Calculated properties

crystal; space group; case; functional; remark; result; measured
(11-20) NaRhS2 surface; P-3m1, trigonal; 10.8-Å-thick slab; HSE12s; -; ionisation energy 5.4 eV; -
Pd4Au4Ag; -; (100) thin film, thickness ≈ 8 Å, indices referred to the ordered cell, Ni substituted for the outermost Au; PBEsol; -; E_vac − EF 4.8 eV; -
Hf2V3Rh; R-3m, rhombohedral; neutral hafnium antisite on the vanadium site (Hf_V), 24-atom supercell; PBEsol; -; density of states within about 0.4 eV of the Fermi energy 0.941 states/eV per atom; -
(100) melilite-type Ba2CuGe2O7 surface; -; 12.7-Å-thick slab; HISS; -; conduction band minimum below the vacuum level 2.4 eV; -
TiIr4Zn2Ga; P4/mmm, tetragonal; -; r²SCAN; -; "unit-cell parameter a 4.261 Å; c-axis length 6.089 Å"; -
Sr2MgAu4In3; C222, orthorhombic; gold-site platinum (PtAu) (site 1 of 3), 1/12 substitution; HSE06; -; density of states within about 0.4 eV of the Fermi energy 0.417 states/eV per atom; -
ZrNi3S3; R-3, rhombohedral; nickel-site palladium (PdNi), 1/12 substitution; PBEsol; doubtful: the cells may be in different spin or electronic states, so their differences needn't come from the stated change; "density of states within about 0.4 eV of the Fermi energy 0.685 states/eV per atom; total spin moment per cell 0.025 μB; largest local magnetic moment (spin contribution) 0.347 μB"; -
Al4PAs3; Pmn2_1, orthorhombic; neutral phosphorus antisite on the aluminum site (PAl) (site 2 of 4), 32-atom supercell, referenced to the pure elements; PET-OMat-S (machine-learned potential); -; energy of formation 2.5 eV; -
ZrIr7; Fm-3m; neutral H interstitial, 32-atom cell; r²SCAN; -; density of states within about 0.4 eV of the Fermi energy 0.666 states/eV per atom; -
Hf5CuSb3; P6_3/mcm, hexagonal; neutral hafnium antisite on the copper site (HfCu), 36-atom supercell; r²SCAN; -; density of states within about 0.4 eV of the Fermi energy 0.576 states/eV per atom; -
Sc2RhGeSi; C2/m; (010) surface, 8.0 Å film; vdW-DF3-opt1; doubtful: it includes the strain energy of another functional's geometry; surface energy per unit area 2.1 J m-2; -
LiNbOsSn; F-43m; (110) surface, 6.7 Å film; r2SCAN+D3(BJ)-ATM+SOC; doubtful: it includes the strain energy of another functional's geometry; surface energy per unit area 2.3 J m-2; -
K6Na6Bi3Sb; Cm, monoclinic; -; HSE06; doubtful: it includes the strain energy of another functional's geometry; ΔH_mix relative to K3Na3Bi2 (P3m1) and K3Na3Sb2 (P3m1) 1.471 meV/atom; -
Y4C5; Pbam, orthorhombic; carbon-site silicon (SiC) (site 3 of 3), 1/20 substitution; r2SCAN+SOC; doubtful: it includes the strain energy of another functional's geometry; ΔE_sub 1.8 eV; -
TiCo7; Fm-3m, cubic; neutral titanium vacancy defect (VTi), 32-atom supercell; GAM; doubtful; "density of states within about 0.4 eV of the Fermi energy 1.159 states/eV per atom; degree of spin polarisation around EF -75.72 %; total spin moment per cell 43.18 μB; largest local magnetic moment (spin contribution) 1.973 μB"; -
(100) UBN surface; Cmcm, orthorhombic; 7.1-Å-thick slab; r2SCAN+SOC; -; density of states within about 0.2 eV of the Fermi energy 1.675 states/eV per atom; -
InGa7As8; Pm, monoclinic; neutral indium antisite on the gallium site (InGa) (site 2 of 7), 32-atom supercell; DD-RSH-CAM+SOC; -; "theoretical largest gap near EF 1.044 eV; theoretical occupied-unoccupied gap 1.044 eV"; -
RuBiSb; P21/c; (100) surface, 11.4 Å film; MACE-MPA-0 (machine-learned potential); -; surface energy per unit area 0.7 J m-2; -
NiAgS4; P2/c, monoclinic; -; r²SCAN; -; density of states within about 0.4 eV of the Fermi energy 0.564 states/eV per atom; -
TiTa5Al2C4; P3m1; Si substituting for Al (next to 6 Al and 6 Ta), 1 in 8; PET-OMAD-S (machine-learned potential); -; ΔE_sub 0.1 eV; -
MnBi2GeS6; R3, rhombohedral; -; r²SCAN; "not the ground state; doubtful: the run may have ended in a false, metastable or unconverged electronic or spin state"; "unit-cell parameter a 6.697 Å; c-axis length 17.62 Å"; -
NbW4S5Se5; Cm; sheet, 1 layer; rVV10; doubtful; E_vac − EF 5.6 eV; -
AgAl; P63/m; -; OFR2; -; mean atomic volume 18 Å³ per atom; AgAl (R-3m): volume 17.18 Å³/atom (diffraction)
(010) PuCoC2 surface; Amm2, orthorhombic; 4.5-Å-thick slab; PBEsol; -; "density of states within about 0.2 eV of the Fermi energy 1.914 states/eV per atom; degree of spin polarisation around EF 92.38 %; largest local magnetic moment (spin contribution) 4.401 μB"; -